DFT results

1. ordered ZnS0.25Se0.75 in R3m, #160: DFT (PBEsol) lattice constant a 3.934 Å, lattice constant c 38.57 Å, density 5.111 g/cm³, mean distance to the nearest neighbour 2.391 Å
2. GdIr4C4 in P42/n, #86: PBE+U lattice constant a 7.446 Å, lattice constant c 4.171 Å
3. BeZnSeTe in P3m1, #156, under biaxial strain of -0.75% in the (0001) plane: DFT (PBE) lattice constant a 3.992 Å, lattice constant c 6.635 Å, density 5.095 g/cm³, mean distance to the nearest neighbour 2.353 Å, shortest distance from Be to its first shell of neighbours 2.242 Å, longest distance from Be to its first shell of neighbours 2.454 Å
4. HfZrO4 in P-4m2, +0.75% biaxial strain in the (001) plane: DFT (LDA) lattice constant a 3.571 Å, lattice constant c 5.080 Å, density 8.554 g/cm³, mean distance to the nearest neighbour 2.070 Å, shortest distance from Hf to its first shell of neighbours 2.064 Å, longest distance from Hf to its first shell of neighbours 2.320 Å
5. ordered In0.75Ga0.25Te in I422, #97, under biaxial strain of +3% in the (001) plane: DFT (PBE) lattice constant a 8.705 Å, lattice constant c 7.080 Å, density 5.723 g/cm³, mean distance to the nearest neighbour 3.024 Å, shortest distance from In to its first shell of neighbours 2.853 Å, longest distance from In to its first shell of neighbours 3.649 Å
6. HfVSSe3 in P3m1, #156: PBE+D3(BJ) lattice constant a 3.529 Å, lattice constant c 23.36 Å, density 6.573 g/cm³, mean distance to the nearest neighbour 2.550 Å
7. BaCoSO in Cmcm, #63, under biaxial strain of -1% in the (100) plane: DFT (PBE) lattice constant a 4.001 Å, lattice constant b 12.57 Å, lattice constant c 6.073 Å, density 5.315 g/cm³, mean distance to the nearest neighbour 2.260 Å, shortest distance from Ba to its first shell of neighbours 2.906 Å; vs experiment: BaCoSO (Cmcm): a = 3.988, b = 12.755, c = 6.107 Å (X-ray powder diffraction, on the paper's own axes)
8. InSbSe2Te in R3m, #160, under biaxial strain of +1% in the (0001) plane: PBE+D3(BJ) lattice constant a 4.162 Å, lattice constant c 27.71 Å, density 6.256 g/cm³, mean distance to the nearest neighbour 2.862 Å, shortest distance from Se to its first shell of neighbours 2.819 Å, longest distance from Se to its first shell of neighbours 3.011 Å
9. Ge2BiGaTe5 in P3m1, -4.5% biaxial strain in the (0001) plane: rev-vdW-DF2 lattice constant a 4.029 Å, lattice constant c 17.55 Å, density 7.148 g/cm³, mean distance to the nearest neighbour 2.885 Å, shortest distance from Ga to its first shell of neighbours 2.728 Å, longest distance from Ga to its first shell of neighbours 3.079 Å
10. Bi7Sb in R3m, #160, uniaxially strained by -2% along [0001]: DFT (PBE) lattice constant a 9.155 Å, lattice constant c 11.90 Å, density 9.138 g/cm³, mean distance to the nearest neighbour 3.069 Å, shortest distance from Bi to its first shell of neighbours 3.033 Å, longest distance from Bi to its first shell of neighbours 3.105 Å
11. ordered MnS0.5Se0.5 in P-6m2, #187, P = 20 GPa: DFT (PBEsol) lattice constant a 3.161 Å, lattice constant c 5.663 Å, density 7.487 g/cm³, mean distance to the nearest neighbour 2.270 Å, shortest distance from Mn to its first shell of neighbours 2.227 Å, longest distance from Mn to its first shell of neighbours 2.555 Å
12. HfTaSe4, 2D form, in-plane uniaxial ε = +1%, ⊥ shortest lattice translation: DFT (PBE) lattice constant a 3.611 Å, lattice constant b 6.354 Å, mean distance to the nearest neighbour 2.633 Å, height between the outermost atoms 3.243 Å, shortest distance from Ta to its first shell of neighbours 2.625 Å, longest distance from Ta to its first shell of neighbours 2.628 Å
13. ordered Sc0.5In0.25Al0.25N in Cmmm, #65, uniaxially strained by -2% along [100]: DFT (PBE) lattice constant a 6.202 Å, lattice constant b 9.060 Å, lattice constant c 3.148 Å, density 5.403 g/cm³, mean distance to the nearest neighbour 2.176 Å, shortest distance from In to its first shell of neighbours 2.320 Å
14. Ta3SnS6 in P63/mcm, -1% biaxial strain in the (0001) plane: DFT (PBE) lattice constant a 5.748 Å, lattice constant c 14.78 Å, density 6.706 g/cm³, mean distance to the nearest neighbour 2.515 Å, shortest distance from Ta to its first shell of neighbours 2.474 Å, longest distance from Ta to its first shell of neighbours 2.490 Å
15. TaMo in Pm-3m, +1% biaxial strain in the (111) plane: DFT (PBE) lattice constant a 3.240 Å, density 13.53 g/cm³, mean distance to the nearest neighbour 2.766 Å, shortest distance from Ta to its first shell of neighbours 2.766 Å, longest distance from Ta to its first shell of neighbours 2.819 Å, strain normal to the (111) plane -1.094 %
16. GeSi5 in P2/m, #10, P = 1 GPa: DFT (PBEsol) lattice constant a 6.672 Å, lattice constant b 3.857 Å, lattice constant c 9.434 Å, density 2.914 g/cm³, mean distance to the nearest neighbour 2.349 Å, shortest distance from Ge to its first shell of neighbours 2.376 Å
17. W2MoReS8 in P-6m2, #187, under biaxial strain of -2% in the (0001) plane: PBE+D3(BJ) lattice constant a 3.086 Å, lattice constant c 24.35 Å, density 7.495 g/cm³, mean distance to the nearest neighbour 2.396 Å, shortest distance from S to its first shell of neighbours 2.387 Å, longest distance from S to its first shell of neighbours 2.404 Å
18. ordered Sn0.5Ge0.5 in P63mc, #186: DFT (r2SCAN) lattice constant a 4.317 Å, lattice constant c 7.119 Å, density 5.531 g/cm³, mean distance to the nearest neighbour 2.649 Å
19. ordered In0.5Ga0.5As0.75Sb0.25 in Cm, #8, under biaxial strain of -1.5% in the (001) plane: DFT (PBEsol) lattice constant a 13.78 Å, lattice constant b 4.158 Å, lattice constant c 7.446 Å, density 5.646 g/cm³, mean distance to the nearest neighbour 2.515 Å, shortest distance from In to its first shell of neighbours 2.605 Å
20. SnSi2Ge3 in I-4m2, +3% biaxial strain in the (001) plane: DFT (PBE) lattice constant a 4.216 Å, lattice constant c 17.03 Å, density 4.309 g/cm³, mean distance to the nearest neighbour 2.515 Å, shortest distance from Sn to its first shell of neighbours 2.650 Å, longest distance from Sn to its first shell of neighbours 2.650 Å
21. SnGeSi12 in R3m, #160, under biaxial strain of -1.5% in the (0001) plane: DFT (PBEsol) lattice constant a 3.843 Å, lattice constant c 67.69 Å, density 3.040 g/cm³, mean distance to the nearest neighbour 2.359 Å, shortest distance from Sn to its first shell of neighbours 2.486 Å, longest distance from Sn to its first shell of neighbours 2.578 Å
22. Ni2GeSi in P21/m, -2.4% biaxial strain in the (001) plane: DFT (PBEsol) lattice constant a 5.103 Å, lattice constant b 3.290 Å, lattice constant c 5.818 Å, density 7.416 g/cm³, mean distance to the nearest neighbour 2.276 Å, shortest distance from Si to its first shell of neighbours 2.247 Å
23. ScInN2 in Amm2: DFT (r2SCAN) lattice constant a 4.591 Å, lattice constant b 4.592 Å, lattice constant c 13.78 Å, density 6.440 g/cm³, mean distance to the nearest neighbour 2.262 Å
24. ReIrCu2N6 in R-3, #148, P = 4 GPa: DFT (PBEsol) lattice constant a 5.073 Å, lattice constant c 13.46 Å, density 9.789 g/cm³, mean distance to the nearest neighbour 1.932 Å